DFT results

When TiAl2 (space group I41/amd) (at 4 GPa) is calculated with MACE-MPA-0 (machine-learned potential), the volume per atom is 15.3 Å^3/atom. Measurements on TiAl2 (Cmmm) at ambient pressure find a volume of 16.09 Å³/atom (diffraction).

When NiAs-type BaO (space group P6_3/mmc, hexagonal) (-1% biaxial strain in the (0001) plane) is calculated with DFT-r2SCAN, the lowest q = 0 optical phonon frequency ν_opt (minus sign if imaginary) is 81.32 cm^-1, the orientationally averaged electronic relative permittivity ε_r,∞ is 4.202, the mean long-wavelength refractive index is 2.050 and the linear birefringence (e-ray index minus o-ray index) is 0.055. When unstrained BaO (Fm-3m) is measured, the electronic permittivity is 3.9 (square of refractive index) and the refractive index is 1.98 (at 589 nm, made by fusion).

When YIn2Al2N5 (space group Cm) (-2% uniaxial strain along [010]) is calculated with RPBE, the electron band mass is 0.23 m_e.

When monoclinic TaVO5 (space group P2_1/m, monoclinic) (-1% biaxial strain in the (100) plane) is calculated with PET-OMAD-S (machine-learned potential), the volume per atom is 12.7 Å^3/atom. As measured, unstrained TaVO5 (Pnma) has a volume of 16.19 Å³/atom (diffraction).

When beta-LiGaO2 is calculated with HSE06@PBE, the calculated minimum direct energy gap is 4.841 eV. In the lab, it shows a band gap of 5.6 eV (powder, optical band gap).

When orthorhombic SbNbSe4 (space group Cmmm, orthorhombic) is calculated with DFT-r2SCAN, the density of states N(E) averaged over approximately E_F ± 0.2 eV is 0.295 states/eV per atom.

When cubic Mo6PtAl (space group Pm-3, cubic) (-0.8% biaxial strain in the (110) plane) is calculated with DFT-PBEsol, the volume per atom is 15.0 Å^3/atom.

We ran PBE+D3(BJ) on InGa3TeSe3 (space group P3m1) (+3% uniaxial strain along [11-20]) (remark: without LO-TO splitting) and found that its ω_max(Γ) is 283 cm^-1.

When cubic Mo6GaAl (space group Pm-3, cubic) is calculated with DFT-PBEsol, the volume per atom is 14.9 Å^3/atom.

We ran SevenNet-0 (machine-learned potential) on orthorhombic KAgH2O2 (space group Pma2, orthorhombic) and found that its formation energy is -0.93 eV per atom.

We ran DFT-PBE on 2H-WS2 (space group P63/mmc) and found that its directionally averaged hole effective mass (harmonic mean) is 0.683 m_e. When WS2 (single layer, P63/mmc) is measured, the hole mass is 0.39 m_e (monolayer, film, 300 K, parabolic fit of ARPES bands).

When monoclinic Si2GeC (space group Cm, monoclinic) (at 8 GPa) is calculated with DFT-PBEsol, the density of states N(E) averaged over approximately E_F ± 0.2 eV is 0.163 states/eV per atom.

When rutile VO2 (space group P42/mnm) (-1.5% uniaxial strain along [001]) is calculated with DFT-PBEsol, the net spin moment is 0.32 Bohr magnetons per atom.

We ran DFT-PBE on tetragonal HfZrSi2O8 (space group I-4m2, tetragonal) (+6.75% shear strain between [110] and [001]) (remark: doubtful) and found that its electron band mass is 2.19 m_e.

When orthorhombic ZrSnGe2O8 (space group Cmmm, orthorhombic) is calculated with SevenNet-0 (machine-learned potential) (remark: without LO-TO splitting), the ω_max(Γ) is 770 cm^-1.

When stannite-type Cu2CoSiS4 (+1.6% biaxial strain in the (001) plane) is calculated with SevenNet-0 (machine-learned potential), the strain energy per atom is 1.587 meV per atom and the average in-plane stress (σ_xx + σ_yy)/2 (tensile > 0) is 0.918 GPa.

We ran DFT (LDA) on cubic SnS2 (space group Fd-3m, cubic) and found that its calculated minimum direct energy gap is 0.985 eV. Measurements on SnS2 (P-3m1) find a smallest direct gap of 2.88 eV (optical measurement).

We ran DFT-PBEsol on tetragonal NiCuAl2 (space group P4/mmm, tetragonal) (-0.5% biaxial strain in the (100) plane) and found that its density of states N(E) averaged over approximately E_F ± 0.2 eV is 0.224 states/eV per atom, its Fermi-surface average of v_F is 9.286 10⁵ m/s, its strain energy per atom is 0.299 meV per atom and its average in-plane stress (σ_xx + σ_yy)/2 (tensile > 0) is -0.712 GPa.

When orthorhombic BaSrTi2O6 (space group Amm2, orthorhombic) is calculated with DFT-PBE, the electron band mass is 0.65 m_e.

We ran DFT-PBEsol on cubic perovskite SrFeO3 (space group Pm-3m) (spins ferromagnetic) and found that its volume per atom is 11.0 Å^3/atom.

When orthorhombic YSc2Ga2N5 (space group Imm2, orthorhombic) (+0.8% uniaxial strain along [001]) is calculated with DFT-r2SCAN, the directionally averaged hole effective mass (harmonic mean) is 0.451 m_e, the strain energy per atom is 0.694 meV per atom and the axial stress under uniaxial loading (tensile positive) is 2.320 GPa.

When trigonal InGaN2 (space group P3m1, trigonal) (P3m1 order with 38% unlike pairs) is calculated with BLYP (remark: doubtful: it includes the strain energy of another functional's geometry), the energy per atom referenced to the P3m1-ordered phase with 25% unlike pairs is 0.279 meV per atom.

When orthorhombic SiO2 (space group Fddd, orthorhombic) is calculated with DFT-PBEsol, the electron band mass is 0.52 m_e. Measurements on SiO2 (amorphous) find an electron mass of 0.5 m_e (film, tunnelling effective mass, thermally grown thin oxide, Fowler-Nordheim tunnelling).

We ran DFT-PBEsol on rhombohedral Cr2O3 (space group R-3c, rhombohedral) (remark: not the ground state) and found that its D_calc is 5.258 g/cc, its average nearest-neighbor distance ⟨d_NN⟩ is 1.958 angstrom, its a is 4.977 angstrom, its c-axis lattice parameter is 13.43 angstrom and its mean distance between the chromium site and the 6 closest atoms is 1.987 angstrom. In experiments on it, the density is 5.21 g/cm³ (specific gravity) and a = 4.959, c = 13.594 Å (rhombohedral).

When W2SSe2Te (space group P3m1) (P3m1 order with 17% unlike pairs) is calculated with SevenNet-l3i5+D3(BJ) (machine-learned potential) (remark: doubtful: a label or description may not fit the structure that was computed), the energy per atom referenced to the P3m1-ordered phase with 22% unlike pairs is 2.748 meV per atom.

We ran DFT (LDA) on monoclinic Ge3Si5C4 (space group Pm, monoclinic) (at 10 GPa) and found that its density of states N(E) averaged over approximately E_F ± 0.4 eV is 0.168 states/eV per atom.

We ran DFT-PBE on triclinic HfV3Se8 (space group P1, triclinic) and found that its density of states N(E) averaged over approximately E_F ± 0.4 eV is 0.502 states/eV per atom, its spin polarisation near the Fermi level is 74.04 % and its maximum local spin moment is 1.761 μ_B.

When rhombohedral Bi4S3Te3 (space group R3m, rhombohedral) (-0.5% biaxial strain in the (0001) plane) is calculated with PBE+D3(BJ), the volume per atom is 29.1 Å^3/atom.

When tetragonal SnZrSe4 (space group I-4, tetragonal) (+3% biaxial strain in the (001) plane) is calculated with DFT-r2SCAN, the out-of-plane strain normal to (001) is -3.252 %.

We ran DFT-PBE on rhombohedral LiSr3TaO6 (space group R-3c, rhombohedral) and found that its calculated minimum direct energy gap is 3.888 eV.

We ran DFT-PBEsol on SnSi4C5 (space group Imm2) (+1% biaxial strain in the (001) plane) and found that its a is 3.198 angstrom, its unit-cell edge length b is 16.07 angstrom, its c-axis lattice parameter is 4.453 angstrom, its D_calc is 4.226 g/cc, its average nearest-neighbor distance ⟨d_NN⟩ is 1.913 angstrom and its distance from tin to the closest atom in its first coordination shell is 2.114 angstrom.

We ran DFT-PBEsol on trigonal HfMoN (space group P3m1, trigonal) and found that its K_0 is 242 GPa.